Computed values

formula & symmetry & case & functional & remark & mean atomic volume [Å³ per atom] & experiment \\
\hline
RbHg$_2$ScTe$_4$ & I222 & - & HSE06 hybrid DFT & - & 40.9 & - \\
Pb4Fe3O8Cl & P4/mmm & at 6 GPa & r2SCAN meta-GGA & - & 14.0 & Pb4Fe3O8Cl (P4mm) at ambient pressure: volume 14.70 Å³/atom (diffraction) \\
Mo$_2$CrMn & Fm$\bar{3}$m & - & r2SCAN meta-GGA & - & 13.3 & - \\
Sr4Cu4TeSSe4 & P-1 & - & DFT (PBEsol) & - & 24.6 & - \\
alpha-magnesium sesquicarbide & - & -1% isotropic strain within the (001) plane & r2SCAN meta-GGA & - & 12.3 & - \\
Mn2Co21B6 & Fm-3m & +1.5% biaxial strain in the (001) plane & PET-OMat-S (machine-learned potential) & - & 9.8 & - \\
CaCdAs & C2/m & - & OFR2 & - & 25.0 & - \\
LiRhSi$_2$O$_6$ & R3 & - & r2SCAN meta-GGA & - & 8.4 & - \\
HfNbCS & P$\bar{6}$m2 & - & r2SCAN meta-GGA & - & 14.2 & - \\
MoRh & Cmmm & - & DFT (PBEsol) & - & 14.4 & - \\
Co$_3$CuAl$_3$ & R3m & +3% strain applied along the [0001] axis & EAM (force field) & doubtful: it relaxed to a cell whose proportions differ from the given one's by over 8% & 13.6 & - \\
Ti4MoCN2 & P-6m2, #187 & - & r2SCAN meta-GGA & - & 11.6 & - \\
TaNb$_2$W$_5$ & Cmmm & - & PET-MAD-S 1.6 (machine-learned potential) & - & 16.7 & - \\
Ti3TaTl2C2 & P3m1 & - & PET-MAD-S 1.6 (machine-learned potential) & - & 15.4 & - \\
NbZn$_2$In & P4/mmm & - & PET-MAD-S 1.6 (machine-learned potential) & - & 16.7 & - \\
Ga$_3$B$_5$N$_6$Sb$_2$ & Pm & - & rev-vdW-DF2 & - & 13.4 & - \\
CrAg$_2$ & Cmcm & - & r2SCAN meta-GGA & not the ground state & 17.2 & - \\
La$_4$Bi$_3$Te & P2/c & -0.5% isotropic strain within the (100) plane & r2SCAN meta-GGA & - & 36.1 & - \\
rhombohedral lanthanum orthoferrite & R$\bar{3}$c & +2% strain applied along the [11$\bar{2}$0] axis & SevenNet-0 (machine-learned potential) & - & 12.6 & unstrained LaFeO3 (Pnma): volume 12.14 Å³/atom (275 K, diffraction) \\
AgCa$_2$GaS$_4$ & Pmn2$_1$ & - & DFT (PBEsol) & - & 25.2 & - \\
ordered K$_{0.5}$Na$_{0.5}$NbSe$_3$ & Cmm2 & - & DFT-LDA & - & 24.5 & - \\
CaH2S2 & P-3m1 & - & vdW-DF & - & 20.8 & - \\
Fe$_8$Cd & I4/mmm & - & r2SCAN meta-GGA & - & 12.7 & - \\
RbCrTeO6 & P312 & at 15 GPa & vdW-DF2 & - & 13.1 & - \\
Ba$_3$ZnP$_2$O & P4/mmm & pressure: 4.5 GPa & HSE06 hybrid DFT & - & 28.4 & - \\
YSn$_3$ & P4/mmm & - & r2SCAN meta-GGA & - & 25.9 & - \\
antimony & P4/mmm & - & r2SCAN meta-GGA & - & 29.4 & Sb (R-3m): volume 30.20 Å³/atom (diffraction) \\
W3VMn8 & P3m1 & - & PET-MAD-S 1.6 (machine-learned potential) & - & 11.9 & - \\
krypton & Fm$\bar{3}$m & - & HSE06+D3 & - & 54.6 & - \\
AuScO$_2$ & R$\bar{3}$m & - & PBEsol+U & - & 13.5 & - \\
SrCl2 & R-3m & - & r2SCAN+D3(BJ) & - & 29.7 & SrCl2 (Fm-3m): volume 28.23 Å³/atom (diffraction) \\
ordered Ga$_{0.5}$Al$_{0.5}$Ni & Fm$\bar{3}$m & - & rMS-RPBEl & - & 12.0 & - \\